{"compound": "monoclinic SnPb2GeS4", "space_group": "#8", "method": "HSE", "calculated lowest direct bandgap [eV]": 1.97}
{"compound": "cubic SnS", "space_group": "#198", "method": "r²SCAN", "atomic volume [Å^3/atom]": 27.6, "experimental value": "SnS (Pnma): volume = 24.31 Å³/atom (diffraction)"}